Computed values

With SevenNet-0 (machine-learned potential), we obtain for Mg2ScWO6 (C2/m) (remark: without LO-TO splitting) a highest zone-center phonon of 763 cm⁻¹.

Calculations on Y₄CoNi₃Ga₈ (Cm) with SevenNet-l3i5 (machine-learned potential) yield a volume of 17 Å³ per atom.

With r2SCAN+rVV10, we obtain for Hf₂SnS₄Se₂ (P3m1) (biaxial ε_∥ = -0.75%, (0001) plane) a calculated smallest direct gap of 1.580 eV.

Experiment gives unstrained V4GaS8 (F-43m) a volume of 17.34 Å³/atom (diffraction). Calculations on lacunar spinel V₄GaS₈ (F4̄3m) (biaxial ε_∥ = +1.5%, (001) plane) with PBEsol yield a volume of 17 Å³ per atom.

With rVV10, we obtain for ErSeI (Pmmn) (biaxial ε_∥ = +1%, (001) plane) (remark: not the ground state) a magnetic moment of 1.0 μB per atom.

Calculations on NbV₂As (Cmcm) with MS1 (remark: doubtful: it includes the strain energy of another functional's geometry) yield a formation energy of -0.5 eV per atom.

Calculations on FeCo3Pd4Ni6 (Pm) with EAM (force field) (remark: without LO-TO splitting) yield a highest zone-center phonon of 287 cm⁻¹.

With HSE06, we obtain for K₂S₃ (Cmc2₁) (+2.4% strain along the [100] axis, no transverse cell relaxation) a calculated band gap of 2.3 eV.